DFT results

lutetium borate (LuBO3) (space group Cm) by DFT-HSE06 => calculated minimum direct band gap 7.16 eV
Cs3NiGeO5 (space group Cm) by r2SCAN+U => calculated minimum direct band gap 1.98 eV
HfBrCl (space group C2/m) by DFT-HSE06 => calculated minimum direct band gap 1.22 eV
K2Ca2OTe2 (space group I4/mmm) by DFT-HSE06 => calculated minimum direct band gap 3.88 eV
K3BP2 (space group C2/c) by DFT-HSE06 => calculated minimum direct band gap 2.60 eV
BeGeS3 (space group P21) by DFT-HSE06 => calculated minimum direct band gap 3.25 eV
hafnium tungstate (HfW2O8) (space group P-3m1) by r2SCANh => calculated minimum direct band gap 5.18 eV, calculated band-gap energy (incl. SOC) 4.98 eV, density 6.14 g cm⁻³, energy relative to competing phases 44 meV/atom
KLuPtHfO6 (space group R3) by DFT-HSE06 => calculated minimum direct band gap 3.62 eV
NaSb3F10 (space group Cm) by DFT-HSE06 => calculated minimum direct band gap 5.88 eV [experiment: NaSb3F10 (P63): optical gap 5.0 eV (at an unstated temperature)]
MgMnS2 (space group Pbcn) by DFT-HSE06 => calculated minimum direct band gap 3.43 eV
K5BiO4 (space group Cm) by DFT-HSE06 => calculated minimum direct band gap 2.47 eV
zirconium nitride fluoride (ZrNF) (space group Pmmn) by DFT-HSE06 => calculated minimum direct band gap 3.11 eV
K3Mn2P2F (space group P4/nmm) by DFT-r2SCAN => calculated minimum direct band gap 1.64 eV
Ti3Ir3Bi2Sb (space group P3m1) by DFT-HSE06 => calculated minimum direct band gap 1.71 eV
Cs4SbCl (space group P4/mmm) by DFT-HSE06 => calculated minimum direct band gap 1.07 eV
strontium lutetium oxide (SrLu2O4) (space group Fd-3m) by r2SCANh => calculated minimum direct band gap 4.88 eV, density 7.53 g cm⁻³, energy relative to competing phases 39 meV/atom
YAlH3F9 (space group R3) by DFT-HSE06 => calculated minimum direct band gap 10.04 eV
KU2O6 (space group P4_2/mmc) by r2SCAN+U => calculated minimum direct band gap 1.56 eV
Ra(N3)2 (space group P21/m) by DFT-HSE06 => calculated minimum direct band gap 5.22 eV
ScNbO3 (space group Imm2) by DFT-r2SCAN => calculated minimum direct band gap 0.38 eV
Sm2Th3O9 (space group I-4m2) by DFT-HSE06 (remark: 4f levels left out) => calculated minimum direct band gap 4.39 eV
2H-WSeS (space group P63mc) by DFT-HSE06 => calculated minimum direct band gap 2.10 eV [experiment: WSeS (alloy, P63/mmc): optical gap 1.77 eV (1 layer, micro-photoluminescence peak)]
NaSrBiO3 (space group P3_1) by DFT-HSE06 => calculated minimum direct band gap 3.93 eV
Cs2LiSbF6 (space group P4/nmm) by DFT-HSE06 => calculated minimum direct band gap 6.42 eV
lutetium fluoride (LuF3) (space group P6_3/m) by r2SCAN+rVV10 => calculated minimum direct band gap 8.63 eV
lithium molybdenum selenide (LiMo3Se3) (space group P-3) by DFT-HSE06 => calculated minimum direct band gap 0.30 eV
chalcopyrite copper gallium diselenide by DFT-HSE06 => calculated minimum direct band gap 1.36 eV, density 5.46 g cm⁻³ [experiment: band gap 1.7 eV (chalcopyrite), density 5.56 g/cm³ (chalcopyrite)]
PdPt2S6 (space group P-1) by HSE06+D3 => calculated minimum direct band gap 2.11 eV, density 6.97 g cm⁻³, energy relative to competing phases 37 meV/atom
SrRhH7 (space group P2/c) by DFT (LDA) => calculated minimum direct band gap 2.18 eV
LiGaH4 (space group I41/amd) by DFT-HSE06 => calculated minimum direct band gap 5.55 eV
Tl3BrF2 (space group P2_1/m) by HSEsol => calculated minimum direct band gap 3.76 eV, density 7.58 g cm⁻³, energy relative to competing phases 10 meV/atom
AlCr(BO3)2 (space group R-3) by DFT-PBE => calculated minimum direct band gap 2.25 eV